Simulation summary

Q: What does r2SCAN meta-GGA give for CuCoBr4 (space group P2/m)?
A: The net moment is 0.00 μB per atom.

Task: estimate the GGA-PBEsol result for orthorhombic tungsten phosphide.
Answer: energy of formation -0.47 eV per atom

Q: What does r2SCAN meta-GGA give for MgGa2S4 (space group C2/c)?
A: The theoretical band gap is 2.65 eV.

Task: estimate the r2SCAN with independent particles and HSE06's gap, at 589 nm result for orthorhombic silver aluminate (gap: HSE06, wavelength: 589, thickness: 500).
Answer: refractive index at 589 nm, if that lies below the direct gap 1.94 and birefringence at 589 nm, if that lies below the direct gap 0.012

Task: estimate the HSE06 hybrid DFT result for monoclinic LiBaB3S6 (space group Cc, monoclinic).
Answer: theoretical band gap 3.80 eV

Task: estimate the r2SCAN meta-GGA result for orthorhombic barium metavanadate (space group Pbcn, orthorhombic).
Answer: shear modulus 22 GPa and Young's modulus 61 GPa

Q: What does r2SCAN meta-GGA give for monoclinic Sc3ZrO (space group Cm, monoclinic)?
A: The net moment is 0.00 μB per atom.

Q: What does HSE06 hybrid DFT give for triclinic La4MgMo2O12 (space group P-1, triclinic)?
A: The free path beyond which half of the heat is carried at 300 K by the Boltzmann equation in HSE06 is 30.5 nm and the share of the heat-carrying phonons' scattering that is by four-phonon collisions at 300 K by the Boltzmann equation in HSE06 is 7.0 %.

Q: What does r2SCAN meta-GGA give for the (211) surface of Y2Cu2In (space group P4/mbm)?
A: The work function is 3.50 eV.

Task: estimate the r2SCAN meta-GGA result for orthorhombic Ag2FeGeSe4 (space group Pmn2_1, orthorhombic).
Answer: depth of absorption at 30.4 nm by TDDFT 38.9 nm, depth of absorption at 58.4 nm by TDDFT 18.9 nm, reflectance at 30.4 nm by TDDFT 0.20 % and reflectance at 58.4 nm by TDDFT 4.4 %

Task: estimate the r2SCAN, intrinsic part, bands filled at 300 K result for tetragonal Tl2SnTe5 (space group I4/mcm, tetragonal).
Answer: spin Hall conductivity in r2SCAN with the spin along its own flow 10 ħ/e S/cm and spin Hall conductivity in r2SCAN 29 ħ/e S/cm

Q: What does anisotropic Eliashberg theory in r2SCAN give for tetragonal La5As4Br (space group I4/m, tetragonal)?
A: The superconducting temperature by anisotropic Eliashberg theory in r2SCAN, with any correction for spin-orbit coupling is 0.0 K.

Task: estimate the r2SCAN, from the optical spectrum result for tetragonal La2Te (space group I4/mmm, tetragonal).
Answer: plasma energy of the free electrons 3.46 eV

Task: estimate the HSE06 hybrid DFT result for BiAl(BO3)2 (space group C2).
Answer: theoretical band gap 5.55 eV

Task: estimate the r2SCAN with the gap of HSE06, with independent particles result for tetragonal ordered BaHf0.5Ti0.5O3 (space group P4mm, tetragonal).
Answer: film's extinction coefficient k at 193 nm 0.69 and film's refractive index n at 193 nm 2.06

Q: What does r2SCAN meta-GGA give for rhombohedral Ba4BiO6 (space group R-3c, rhombohedral)?
A: The theoretical band gap is 0.00 eV.

Task: estimate the r2SCAN meta-GGA result for a (11-20)-oriented trigonal MnCo3Ge2 surface (space group P-3m1, trigonal).
Answer: surface energy 1.66 J/m²

Task: estimate the r2SCAN meta-GGA result for a (010)-oriented orthorhombic Y5SbSe4 surface (space group Immm, orthorhombic).
Answer: work function 2.89 eV

Q: What does G0W0 from r2SCAN, with spin-orbit coupling where it matters, at 300 K give for monoclinic TlLaO3 (space group P2_1/m, monoclinic)?
A: The density-of-states mass of the holes by G0W0 is 6.57 mₑ.

Q: What does r2SCAN meta-GGA give for cubic ScTiRu2 (space group Fm-3m, cubic)?
A: The density is 8.03 g/cm³, the energy above competing phases is 23 meV/atom, the cohesive energy is 6.03 eV/atom and the states at Fermi level is 0.50 per eV per atom.

Task: estimate the HSEsol result for tetragonal MgIn2SnSb4 (space group I-42m, tetragonal).
Answer: theoretical least direct gap 0.75 eV, theoretical band gap with spin-orbit coupling 0.52 eV, density 5.28 g/cm³ and energy above competing phases 12 meV/atom

Task: estimate the r2SCAN+U result for monoclinic PrVO3 (space group P2_1/c, monoclinic).
Answer: bulk modulus 183 GPa

Task: estimate the r2SCAN with the coupling to phonons result for orthorhombic ScTi2N2 (space group Immm, orthorhombic).
Answer: Sommerfeld coefficient γ in r2SCAN, with any correction for spin-orbit coupling 10.02 mJ/(mol K²)

Q: What does r2SCAN+rVV10 give for tetragonal MgBeSi2P4 (space group I-4, tetragonal)?
A: The density is 2.37 g/cm³, the energy above competing phases is 54 meV/atom and the cohesive energy is 4.12 eV/atom.

Task: estimate the AMSET without the carriers' screening of phonons (r2SCAN's bands fitted to HSE06's, with spin-orbit coupling) result for orthorhombic NbI2Cl2 (space group Immm, orthorhombic).
Answer: mobility of holes at 900 K by AMSET 0.0 cm²/(V s), peak power factor with holes at 900 K by AMSET 2.5 μW/(cm K²), Seebeck coefficient with 10¹⁹ holes per cm³ at 900 K by AMSET 622 μV/K, peak figure of merit with holes at 900 K for an assumed lattice 0.21, mobility of holes at 900 K by AMSET along the second-best axis 0.0 cm²/(V s) and rate at which polar phonons scatter holes in the pure crystal at 900 K 720.9 per ps

Task: estimate the r2SCAN+U result for orthorhombic ferric arsenate (space group Imma, orthorhombic).
Answer: volume 13.3 Å³ per atom
In the lab, FeAsO4 (Imma) shows a volume of 13.14 Å³/atom (293 K, diffraction).

Q: What does r2SCAN+rVV10 give for tetragonal Cs2PtI4 (space group P4/mmm, tetragonal)?
A: The electrons' distance to the next band at their edge is 3.22 eV, the holes' least distance to the next band, among the states near their edge is 0.00 eV, the hole mass in the lightest direction is 2.40 mₑ, the hole mass in the heaviest direction is 8.34 mₑ, the distance from the holes' edge to the other spin's is 0.00 eV and the holes' distance to the next band at their edge is 0.00 eV.

Task: estimate the strained cells' levels (r2SCAN, without spin-orbit coupling) result for BeAl2SiN4 (space group Pc) (temperature: 900, bands: hse06, carriers: holes, doping: 19).
Answer: holes' deformation potential 4.2 eV

Task: estimate the r2SCAN meta-GGA result for orthorhombic La3AlGe3 (space group Imm2, orthorhombic).
Answer: theoretical band gap 0.00 eV

Q: What does an independent-particle absorption spectrum (r2SCAN, shifted to HSE06's gap) give for orthorhombic ordered As2Se1.5S1.5 (space group Pmc2_1, orthorhombic)?
A: The theoretical height of the onset of absorption above the band gap is 0.09 eV, the birefringence at 589 nm is 1.503 and the refractive index at 589 nm is 4.98.
Measurements on As2Se1.5S1.5 (amorphous) find a refractive index of 2.62 (at 1550 nm).

Q: What does G0W0 with spin-orbit coupling give for LiLa(CN2)2 (space group P21/m)?
A: The theoretical band gap is 5.07 eV.

Task: estimate the r2SCAN meta-GGA result for monoclinic niobium pentoxide (space group C2, monoclinic).
Answer: volume 11.3 Å³ per atom
Experiment gives Nb2O5 (C2/c) a volume of 11.91 Å³/atom (diffraction).